Q: What does r²SCAN give for Ho₅CuS₄ [C2/m, No. 12] (remark: 4f moments left out)?
A: The net moment is 0.0 μB per atom.

Experiment gives Mg2Si (Fm-3m) a volume of 21.34 Å³/atom (diffraction).
Task: estimate the first-order quasi-harmonic phonons in HSE06 (with r2SCAN's k-mesh correction) result for Mg₂Si [Fm3̄m, No. 225].
Answer: volume at 300 K with vibrations by HSE06 21.54 Å³ per atom and share of the positive part of the expansion at 300 K that modes with a negative Grüneisen parameter cancel, by HSE06 0.00 %

Q: What does HSE06 give for BiAsS₃ [Pnma, No. 62]?
A: The calculated least direct gap is 1.18 eV.

Task: estimate the r²SCAN result for LaZnGa3 [I4mm] (spin-orbit: if heavy).
Answer: phonon-limited resistivity at 300 K along the best direction in r2SCAN, with any correction for spin-orbit coupling 18.46 μΩ cm, ratio of the highest to the lowest resistivity by direction in r2SCAN, with any correction for spin-orbit coupling 2.78, phonon-limited resistivity at 77 K by Ziman's formula 4.58 μΩ cm, rise of the phonon-limited resistivity with temperature at 300 K in r2SCAN, with any correction for spin-orbit coupling 0.349 % per K, Drude lifetime of the electrons at 300 K in r2SCAN, with any correction for spin-orbit coupling 12.0 fs and plasma energy in r2SCAN, with any correction for spin-orbit coupling 4.16 eV

Q: What does r2SCAN, from the optical spectrum give for NiInSb [F4̄3m, No. 216] (wavelength: 633, thickness: 10)?
A: The plasma energy of the free electrons is 5.13 eV.

Task: estimate the HSE06 result for LiAgCl4 [C2/c].
Answer: calculated least direct gap 1.73 eV

Task: estimate the r²SCAN result for an YAu₈Al₄(310) slab [I4/mmm, No. 139].
Answer: surface energy 1.1 J/m²

Q: What does HSE06 give for half-Heusler ThNiSn?
A: The calculated band gap is 0.6 eV.

Q: What does r²SCAN give for LaNi4Zn8 [I4/mmm]?
A: The phonon-limited resistivity at 300 K along the best direction in r2SCAN is 21.55 μΩ cm.

Q: What does r2SCAN+DMFT at 600 K with a fixed double counting give for NiPd₆Ga₂ [Fmmm, No. 69] (double counting: fixed, kelvin: 600)?
A: The magnetic ions' share of the states at the poorer edge of the gap by DMFT, taken as 0 if there is no gap or a wide band sets it is 0.00 %.

Q: What does r²SCAN give for Ca2HgTl [Fm-3m]?
A: The volume is 28 Å³ per atom.

Task: estimate the r2SCAN+rVV10, for the best-conducting or the mean polarisation result for Sc₄Sb₃Te [Cmmm, No. 65] (remark: above a zero of ε1 at 0.80 eV that is too damped to count).
Answer: energy of the lowest plasmon for the best-conducting or the mean polarisation 15.99 eV

Q: What does r²SCAN give for Hf₂Ag₂Au [Cmcm, No. 63]?
A: The volume is 19 Å³ per atom.

Q: What does anisotropic Eliashberg theory in r2SCAN give for Sc₄ZrN₅ [I4/m, No. 87]?
A: The superconducting temperature by anisotropic Eliashberg theory in r2SCAN is 0.0 K.

Task: estimate the HSE06 result for Sr₃Bi₂Te₂S₄ [R3̄m, No. 166].
Answer: calculated band gap 1.6 eV

Q: What does r2SCAN, of the electrons alone, at long wavelengths give for corundum-type Mg₄Ta₂O₉ [P3̄c1, No. 165]?
A: The birefringence is 0.020 and the refractive index is 1.895.

Q: What does r²SCAN give for the (101) surface of SmPtGe [Pnma]?
A: The surface energy is 1.1 J/m².

Task: estimate the r²SCAN result for ErCoGe2 [Cmcm].
Answer: volume 17 Å³ per atom

Q: What does r²SCAN give for Y₄PtZn [F4̄3m, No. 216]?
A: The shear modulus is 28 GPa and the Young's modulus is 72 GPa.

Task: estimate the DD-r2SCANH with spin-orbit coupling result for CuZn2GaS4 [I-42m].
Answer: calculated band gap 2.9 eV

Q: What does r2SCAN+U give for ZnCoSi₂O₆ [C2/c, No. 15]?
A: The energy of formation is -2.5 eV per atom.

Q: What does r²SCAN give for Fe₅Ni₄ [I4/mmm, No. 139]?
A: The bulk modulus is 189 GPa.

Q: What does r²SCAN give for Sc₆AsS₅ [C2/m, No. 12]?
A: The calculated band gap is 0.0 eV.

Q: What does r2SCAN+rVV10 give for the (001) surface of Ca2CoO3 [Immm]?
A: The work function is 2.6 eV.